DFT results

r²SCAN+rVV10 gives Ta₂Se (space group P4/nmm) (non-spin-polarized) a theoretical density of 12.94 g cm⁻³, a cohesive energy (E_coh) of 7.00 eV per atom and a DOS at EF of 0.621 per eV per atom.
r²SCAN predicts that FeCo7 (space group P-6m2) has a net spin moment of 1.9 Bohr magnetons per atom.
r²SCAN+rVV10 predicts that SnP2S7 (space group C2) has a theoretical density of 2.55 g cm⁻³, an energy relative to competing phases of 34 meV/atom and a cohesive energy (E_coh) of 3.51 eV per atom.
r²SCAN+rVV10 gives Ag₃Sb (space group I4/mmm) a net spin moment of 0.0 Bohr magnetons per atom.
HSEsol gives HgCsF₂ (space group P4̄m2) a net spin moment of 0.0 Bohr magnetons per atom.
r²SCAN predicts that NbCrMnAl5 (space group I4mm) has a shear elastic modulus of 100 GPa and a Young's modulus of 240 GPa.
r²SCAN+rVV10 gives BiY₂O₅ (space group P2₁) a computed band gap of 2.0 eV.
r²SCAN+U predicts that Pt2CrTiO6 (space group P2/m) has an average volume per atom of 12 Å³/atom.
r²SCAN+rVV10 predicts that In₂PdSiSe₆ (space group P1̄) has an energy relative to competing phases of 17 meV/atom.
r²SCAN+U gives ordered CoIn₀.₅Al₀.₅O₃ (space group Pnma) (non-spin-polarized) an average volume per atom of 9 Å³/atom.
r²SCAN+rVV10 gives CdBiLiGeTe₄ (space group Pmmm) a net spin moment of 0.0 Bohr magnetons per atom.
GGA-PBEsol gives CaLaNiN2 (space group I4mm) (remark: the magnetic order is undecided) a largest atomic magnetic moment of 0.57 μB, a μ0M of 0.15 T, a magnitude of the spin polarisation P at the Fermi energy of 85 % and a FM stabilisation energy against the most favourable competing order of 0.0 meV per magnetic atom.
r²SCAN predicts that ordered GaAs₀.₇₅P₀.₂₅ (space group P4̄3m) has a shear elastic modulus of 50 GPa and a Young's modulus of 123 GPa.
r²SCAN+rVV10 gives Bi₂Nd (space group Cmce) an enthalpy of formation of -0.8 eV per atom.
r²SCAN+U predicts that NiGeRuO5 (space group P-1) has a net spin moment of 0.0 Bohr magnetons per atom.
the RPA on formation and cohesion (on r²SCAN's orbitals) gives Mg₅I₂O₁₂ (space group R3̄) a RPA-calculated E_form of -1.80 eV per atom and a cohesive energy E_coh from ACFDT-RPA of 3.83 eV per atom.
HSE gives FeCa₃O₅ (space group P6₃/mmc) a computed band gap of 1.4 eV.
r²SCAN+rVV10 gives BiGaTiS5 (space group P21/m) a theoretical density of 4.37 g cm⁻³, an energy relative to competing phases of 69 meV/atom and a cohesive energy (E_coh) of 4.13 eV per atom.
r²SCAN predicts that Ba₃Sb₂P₄ (space group P2₁/m) has an average volume per atom of 34 Å³/atom.
r²SCAN gives Al₅N₄ (space group P6₃mc) a theoretical density of 3.13 g cm⁻³, an energy relative to competing phases of 146 meV/atom, a cohesive energy (E_coh) of 5.43 eV per atom and a DOS at EF of 0.05 per eV per atom.
a learned potential, on a structure that the potential relaxed and DFT didn't predicts that BeInBS4 (space group I-4) has a MLIP-relaxed volume (no DFT relaxation) of 17.40 Å³/atom, an energy of formation ΔEf from a machine-learned interatomic potential at the geometry optimized with that potential rather than DFT of -0.797 eV per atom and a ΔE_MLIP vs. competing phases (MLIP-relaxed, not DFT-relaxed) of 30 meV/atom.
r²SCAN gives AlMnN₂ (space group I4̄2d) a theoretical density of 4.18 g cm⁻³, a cohesive energy (E_coh) of 5.02 eV per atom and a DOS at EF of 0.091 per eV per atom.
HSE06 fit to orders, Monte Carlo predicts that BaFe2S4 (space group Cccm) (remark: classical, and 781 K with the quantum factor) has a T_N (HSE06, fit to magnetic configurations) of 558 K.
G0W0 from HSE06 with spin-orbit coupling gives WSe₂ (space group Pnma) (start: HSE06) a signed inversion gap at the G0W0 level (negative when bands are inverted) of -1.54 eV.
r²SCAN predicts that Pt₃NbSi (space group P4/nmm) has an average volume per atom of 16 Å³/atom.
r²SCAN+rVV10 gives FeZnSe₂ (space group P1̄) a largest atomic magnetic moment of 3.22 μB, a μ0M of 0.00 T and a FM stabilisation energy against the most favourable competing order of -184.1 meV per magnetic atom.
r²SCAN+U predicts that Y2Cr2O7 (space group I41/a) has an average volume per atom of 11 Å³/atom.
r²SCAN predicts that AuRu₃Sc (space group Pc) has an average volume per atom of 16 Å³/atom.
r²SCAN predicts that NbTa₂LiO₈ (space group Cmmm) has a net spin moment of 0.0 Bohr magnetons per atom.
r²SCAN+rVV10 gives TaInF₈ (space group Fmm2) an enthalpy of formation of -3.2 eV per atom.
Experiment gives AlBO3 (R-3c) a volume of 7.91 Å³/atom (diffraction) and a bulk modulus of 207.2 GPa (synchrotron powder XRD in a diamond anvil cell at room temperature). AFQMC on the volume (with the RPA's size correction) gives AlBO₃ (space group C2/c) an AFQMC equilibrium volume of 7.50 Å³/atom, a ΔV/V (AFQMC − DFT) of 0.1 % and an AFQMC bulk modulus of 256 GPa.
r²SCAN gives VZrGe₂ (space group P4/nmm) an enthalpy of formation of -0.6 eV per atom.